DFT results

formula & space group & system & measured & theory & result \\
\hline
LaPtAs & I41md & -1.5% biaxial strain in the (110) plane & - & DFT (r2SCAN) & lattice strain Δd/d0 of the (110) planes 1.613 % \\
rocksalt ZrC & Fm-3m, cubic & - & volume = 12.98 Å³/atom (298 K, diffraction) & r2SCAN-L & volume per atom 13 Å^3/atom \\